At the r2SCAN level, the (100) surface of ordered Ta0.25Nb0.75N (No. 44) (thickness t = 5.9 Å) shows an electronic density of states near the Fermi level (within about 0.2 eV) of 0.550 states/eV per atom.
According to PET-OMAD-S+D3(BJ) (machine-learned potential), the (10-10) surface of wurtzite CuCl (P63mc) (13.2 Å film) (remark: doubtful: the cells may differ in a second way, such as a distortion that only some of them made, so their differences needn't come from the stated change) has a specific surface energy of 0.13 J/m².
At the revPBE+D3(BJ) level, ordered InSb0.25P0.75 (No. 215) shows a bulk modulus of 59 GPa.
According to B3LYP, cubic BaZrO3 has a computed max. energy gap near E_F of 5.125 eV and a computed energy of the lowest unoccupied state relative to the highest occupied state of 5.125 eV. Experiment gives it a band gap of 5.3 eV (cubic perovskite).
According to PW91, the (001) surface of RbAgHfTe3 (No. 11) (thickness t = 10.0 Å) (remark: doubtful: it includes the strain energy of another functional's geometry) has a specific surface energy of 0.17 J/m².
At the HSE06@PBE level, the (001) surface of B1 RbCl (thickness t = 10.0 Å) shows a computed bandgap energy of 5.99 eV. Measurements on bulk RbCl (NaCl type, Fm-3m) find a band gap of 8.2 eV.
At the PBE level, the (100) surface of Ta2Se (P4/nmm) (8.4 Å film) shows a computed bandgap energy of 0.00 eV. Measurements on bulk Ta2Se (P4/nmm) find a band gap of 0 eV (a metal, no gap).
At the r2SCAN level, the point defect In_Ge (next to 3 Se) in a sheet of Ge3SSeTe (substitution level 1/12) (remark: doubtful) shows a work function φ of 5.79 eV.
At the PBEsol level, a (001) film of NaCl (thickness t ≈ 14 Å) shows an E_vac − E_CBM of 1.68 eV.
According to revTPSS, the neutral point defect Vac_Mg in MgO (O-rich case, periodic cell with 54 atoms) (remark: doubtful: it includes the strain energy of another functional's geometry) has a formation energy E_f of 3.04 eV.
According to PBEsol, MgCd2HgSe4 (No. 8) has a computed minimum direct band gap of 0.523 eV.
At the PBEsol level, GaAlNP (No. 156) shows a cell parameter a of 3.498 angstrom and a cell parameter along the c axis of 5.823 angstrom.
At the r2SCAN+D3(BJ) level, the (010) surface of CaZrS3 (No. 62) (thickness t = 3.7 Å) shows an E_vac − E_CBM of 3.93 eV.
At the PW91 level, the (010) surface of Zr2SiGe (P21/m) (3.9 Å film) shows a work function φ of 3.65 eV.
At the revPBE level, the (11-20) surface of MgScAlO4 (No. 160) (thickness t = 4.9 Å) shows a computed minimum direct band gap of 3.582 eV.
At the r2SCAN level, the (0001) surface of ω-Zr (thickness t = 14.7 Å) shows a work function φ of 3.33 eV. As measured, Zr (α, P63/mmc) has a work function of 4.05 eV.
According to PBEsol, trigonal Te (No. 152) has a mean atomic volume of 31.8 Å³ per atom. When it is measured, the volume is 34.00 Å³/atom (diffraction).
According to PBE, the (11-20) surface of MgPbSSe (No. 160) (thickness t = 8.1 Å) has an average nearest-neighbor distance of 2.556 angstrom, a film thickness t from the outermost nuclear positions of 6.929 angstrom and a min. internuclear distance of 2.427 angstrom.
According to PBE+D3(BJ), Ta2NbSe2Te4 (Cm) has an electronic density of states near the Fermi level (within about 0.4 eV) of 0.375 states/eV per atom.
According to HSE06@PBE, a sheet of SnPt2S6 (No. 12) (1 ML) has a computed bandgap energy of 2.29 eV.
At the rSCAN level, a neutral Li interstitial in SbSI (Pnma) (24-atom cell, from the pure elements) (remark: doubtful: it includes the strain energy of another functional's geometry) shows a formation energy E_f of -0.49 eV.
According to PBEsol, the (110) surface of zinc-blende BeTe (thickness t = 7.9 Å) has a computed minimum direct band gap of 2.234 eV. Experimentally, bulk BeTe (zinc blende, F-43m) has a smallest direct gap of 4.1 eV (300 K, optical reflection).
At the HSE03 level, the (110) surface of ThCl4 (No. 141) (thickness t = 17.9 Å) shows a VBM depth below vacuum of 8.98 eV.
At the PBE level, the (11-20) surface of NaCrSe2 (R-3m) (5.6 Å film) (remark: doubtful: it includes the strain energy of another functional's geometry) shows a specific surface energy of 0.65 J/m².